DFT results

Within vdW-DF3-opt2, PrFe4P12 (space group Im-3) is found to have a mean atomic volume of 14.0 Å³/atom. In the lab, it shows a volume of 14.03 Å³/atom (diffraction).